DFT (r2SCAN) predicts that CeAgF5 in C2/c has an E_form of -3.11 eV atom⁻¹.

DFT (r2SCAN) predicts that MgSc2NbN4 in P2/m has an atomic volume of 10.8 A^3/atom.

In the lab, Ca2NiOsO6 (P21/c) shows a band gap of 0.33 eV (polycrystal, transport gap from activated four-probe dc conductivity). hybrid DFT (HSE06) gives Ca2NiOsO6 in P21/c a computed band gap of 1.00 eV.

r2SCAN+rVV10 shifted to the HSE06 gap predicts that CaPb4S5 in Immm has a computed optical absorption onset relative to Eg of 0.30 eV, a direct absorption onset at α = 10 μm⁻¹ of 2.27 eV, a direct-transition absorption coefficient α(589 nm) of 7.0 per μm and a theoretical maximum power conversion efficiency of a 0.5 μm thick solar cell from direct absorption of 25.2 %.